DFT results

Formula; Symmetry; Method; Remark; Volume [Å³ per atom]; lab value
PbCu2O2; C2/c; vdW-DF3-opt2; -; 15.2; volume 15.08 Å³/atom (diffraction)
Heusler alloy GeRu2Ti; -; PBE0; -; 13.6; -
AlSc2; P63/mmc; BEEF-vdW; -; 21.2; -
O2Os; P42/mnm; MS2; -; 10.6; volume 10.75 Å³/atom (diffraction)
MAX-phase AlCCr2; -; DFT (PBEsol); -; 10.8; -
Ni3P; I-4; PBE+U; -; 11.5; volume 10.98 Å³/atom (diffraction)
B2 IrZr; -; vdW-DF3-opt2; -; 17.7; volume 18.26 Å³/atom (diffraction)
AuSc; Pm-3m; DFT (PBEsol); -; 18.9; volume 19.14 Å³/atom (diffraction)
Ba2Ge2O8Ti; Cmm2; r2SCAN+rVV10; -; 15.6; volume 15.61 Å³/atom (diffraction)
claudetite (As2O3); P21/c; RPBE; it relaxed far from the starting structure; 23.9; volume 15.30 Å³/atom (diffraction)
rock-salt CaO; Fm-3m; SCAN; -; 13.7; volume 13.94 Å³/atom (298 K, diffraction)
CdCl2-type CoCl2; R-3m; MACE-MPA-0 (a learned potential that was trained on PBE), at its own relaxed structure and not DFT's; -; 23.9; volume 21.09 Å³/atom (diffraction)
ε-FeSi; -; vdW-DF-cx; -; 10.8; -
GdPd; Cmcm; r2SCAN meta-GGA; -; 22.9; volume 22.41 Å³/atom (diffraction)
Ba2ClCsS4Sn; P21/c; B3LYP; -; 33.4; volume 30.44 Å³/atom (153 K, diffraction)
CuGeLa3Se7; P63; B3LYP; -; 27.3; volume 25.46 Å³/atom (diffraction)
TeCl4; C2/c; HSE06+D3; -; 29.2; volume 29.59 Å³/atom (173 K, diffraction)
gamma-Ni31Si12; -; DFT (PBEsol); -; 10.6; volume 11.01 Å³/atom (diffraction)
Ge3Mo5; P63/mcm; r2SCAN meta-GGA; -; 15.3; -
β-MgMoO4; -; HSEsol; -; 13.1; volume 13.23 Å³/atom (293 K, diffraction)
fluorite O2Th; -; revTPSS; -; 14.6; volume 14.63 Å³/atom (diffraction)
Hg2Pt; P4/mmm; r2SCAN0; -; 21.9; volume 21.33 Å³/atom (diffraction)
In3Lu5; P63/mcm; HSEsol; -; 26.6; -
O3Pb2; P21/c; DFT (PBE); -; 16.3; volume 15.28 Å³/atom (diffraction)
Nb2O15Pb2Se4; C2/c; rVV10; -; 16.0; volume 15.45 Å³/atom (293 K, diffraction)
rutile-type F2Zn; -; r2SCAN meta-GGA; -; 11.5; volume 11.56 Å³/atom (293 K, diffraction)
K2NiF4-type Ba2S4Zr; -; revPBE+D3; -; 27.2; -
MoSi2-type Al2Os; -; BEEF-vdW; -; 14.1; -
B2 CsI; -; revPBE+D3; -; 49.1; volume 47.62 Å³/atom (diffraction)
ClNbO8Pb2Se2; P21; r2SCAN+rVV10; -; 16.2; volume 16.40 Å³/atom (293 K, diffraction)
GaGd4S9Sb; Aea2; r2SCAN meta-GGA; -; 22.5; volume 22.16 Å³/atom (293 K, diffraction)
Ba3ThSe7; Imm2; RPBE; -; 33.7; -